TaV2C2 (tantalum vanadium carbide) in #71 was studied in DFT (LDA), where its calculated electronic band gap equals 0.00 eV.
Within DFT-r2SCAN, the V-Al compound V2Al in #139 is found to have a Debye temperature from elastic constants of 601.4 K.
Within DFT-HSE06, Ba3Mg4Zn2Sb6 (barium magnesium zinc antimonide) in #157 ([11-20] axis strained uniaxially by -1.6%) is found to have an electron effective mass m* of 0.30 mₑ.
CdMgCa4P2As2 in #8 (+0.5% biaxial strain parallel to (001)) was studied in DFT-r2SCAN, where its average volume per atom equals 24.8 A^3/atom.
Sn3Si3C4Ge2 in #156 (under 1 GPa pressure) was studied in mBEEF, where its electronic density of states near the Fermi level (within about 0.4 eV) equals 0.123 states/eV per atom.
Cu3AsS3Se in Ama2 was studied in SCAN (remark: doubtful: it includes the strain energy of another functional's geometry), where its ΔE_f equals -0.26 eV/atom.
Within MS0, La5As4Sb in #166 (remark: doubtful: it includes the strain energy of another functional's geometry) is found to have a ΔE_f of -1.59 eV/atom.
SrCuF4 in I4/mcm was studied in DFT-r2SCAN, where its average volume per atom equals 14.2 A^3/atom. When it is measured, the volume is 14.16 Å³/atom (diffraction).
Within DFT-r2SCAN, the Zr-Rh compound ZrRh5 in #65 is found to have an electronic density of states near the Fermi level (within about 0.2 eV) of 1.078 states/eV per atom.
TaReTe4 in Pmmn was studied in HSEsol, where its strong-absorption edge at α = 10 × 10⁴ cm⁻¹ equals 1.352 eV, its optical reflectivity at a wavelength of 589 nm equals 41.82 %, its real refractive index (589 nm) equals 4.431, its absorption index k at 589 nm equals 0.984, its real refractive index (193 nm) equals 1.520 and its absorption index k at 193 nm equals 2.371.
C2H8N4O3 in #14 (under 2 GPa pressure) was studied in rVV10, where its lowest Γ-point phonon frequency excluding acoustic modes (imaginary reported as negative) equals 63.09 cm-1.
MnRaSO6 in #149 (under 6 GPa pressure) was studied in DFT-PBEsol, where its magnetization M equals 0.33 Bohr magnetons per atom.